formula  space group  case  functional  remark  result  expt.
Al5P4As  I-4  at 1 GPa  HSE06  -  calculated band gap E_g 2.22 eV  -
tetragonal WO3  No. 129  -  PBEsol  -  cell volume per atom 13.9 A^3/atom  volume 13.83 Å³/atom (diffraction)
ZrPtGa  No. 194  -  HSE06  -  heat of formation -1.06 eV atom⁻¹  -
CuSO4  No. 82  at the lattice parameters of AgSO4  PBEsol  -  total magnetic moment per atom 0.17 μB/atom  -
WMo5  No. 65  -  PBEsol  -  room-temperature resistivity 5.8 μΩ·cm  -
Y2BiSbS6  No. 6  -  WC  -  calculated minimum direct band gap 0.801 eV  -
Ga2STe2  I41md  -  MACE-MPA-0 (machine-learned potential)  doubtful: the cell is unstable against strain in DFT  elastic constant C11 31.76 GPa; elastic constant C12 27.07 GPa; elastic constant C13 5.86 GPa; elastic constant C33 24.15 GPa; elastic constant C44 10.27 GPa  -
NiSe2  No. 164  (0001) biaxial strain, ε = +1.2%  vdW-DF-cx  -  lowest optical-branch frequency at the BZ center (negative for an imaginary mode) 123.9 1/cm  -
CsRbI2  P4/mmm  -  PET-MAD-S 1.6+D3(BJ) (machine-learned potential)  -  lowest optical-branch frequency at the BZ center (negative for an imaginary mode) 44.34 1/cm  -
HfPt2Se6  R-3  -  vdW-DF3-opt2  -  heat of formation -0.62 eV atom⁻¹  -
Al2AsSb  I-42d  -  PET-MAD-S 1.6 (machine-learned potential)  -  G_H 33.22 GPa; Young's modulus E in the Hill approximation 83.68 GPa; elastic constant C11 87.94 GPa; elastic constant C12 42.92 GPa; elastic constant C13 43.28 GPa; elastic constant C33 87.09 GPa  -
Y2RuZn  No. 123  -  vdW-DF-cx  -  heat of formation -0.40 eV atom⁻¹  -
ZrTiB4  No. 191  SL with (m, n) = (1, 1)  PET-OMat-S (machine-learned potential)  -  cell volume per atom 9.4 A^3/atom  -
Al2Ge2O7  No. 12  -  r2SCAN+D3(BJ)  -  lowest optical-branch frequency at the BZ center (negative for an imaginary mode) -88.15 1/cm; average ε_∞ 3.170; long-wavelength index of refraction (isotropic average) 1.780  -
Mo3PtSe8  No. 148  -  WC  -  density of electronic states g(E) within roughly 0.4 eV on either side of the Fermi level 0.544 states/eV per atom; spin polarization near the Fermi level -22.12 %; largest local spin magnetic moment μ_spin 1.042 μB  -
Ta2Ni4Al3Ge3  No. 139  -  SCAN+rVV10  -  density of electronic states g(E) within roughly 0.4 eV on either side of the Fermi level 0.292 states/eV per atom; ΔE_mix vs. P4/mmm TaNi2Al3 and P4/mmm TaNi2Ge3 -50.70 meV/atom  -
YSc2InN4  No. 47  (010) biaxial strain, ε = +2.25%  LAK  -  calculated minimum direct band gap 1.194 eV  -
RbKH2Cl4  No. 97  -  PBEsol  -  average ε_∞ 2.574; long-wavelength index of refraction (isotropic average) 1.604; Δn (n_e − n_o) -0.131  -
Ta2V3C2N3  P3m1  -  PBEsol  -  density of electronic states g(E) within roughly 0.2 eV on either side of the Fermi level 0.563 states/eV per atom  -
NaTe  No. 55  -  SevenNet-l3i5 (machine-learned potential)  -  cell volume per atom 30.0 A^3/atom  -
CuAlBi  No. 186  -  PBEsol  -  density of electronic states g(E) within roughly 0.2 eV on either side of the Fermi level 0.409 states/eV per atom; G_H 18.69 GPa; Young's modulus E in the Hill approximation 51.27 GPa; elastic constant C11 98.53 GPa; elastic constant C12 49.69 GPa; elastic constant C13 53.02 GPa  -
Mg2SnSiN4  I-42m  at 8 GPa  r2SCAN  -  relative volume change -4.353 %  -
Ag2Al2SeS3  No. 5  -  rMS-RPBEl  doubtful  m_h* (harmonic average over directions) 0.822 m0  -
TlAlPAs  No. 8  -  PBEsol  -  heat of formation -0.14 eV atom⁻¹  -